Calculated properties

* Ta2WSe6 [No. 12]: r2SCAN+rVV10 absorption of a small sphere in water (400 to 700 nm) 12 μm²/μm³, absorption of a small sphere in water (700 to 1350 nm) 5.6 μm²/μm³
* Nb6Ir7Al16 [Fm-3m]: r2SCAN mean Bader charge (Nb) 0.78 e, mean Bader charge (Ir) -4.92 e, mean Bader charge (Al) 1.86 e
* TiSe2 (titanium diselenide) [No. 227]: r2SCAN volume 22.6 Å³/atom [experiment: TiSe2 (P-3m1): volume 21.80 Å³/atom (diffraction)]
* V3Mo8 [No. 12]: r2SCAN shear modulus 107 GPa, Young's modulus 281 GPa, Poisson ratio 0.32, density 9.31 g/cm³, hydrostatic bulk modulus 254 GPa, universal anisotropy index 0.44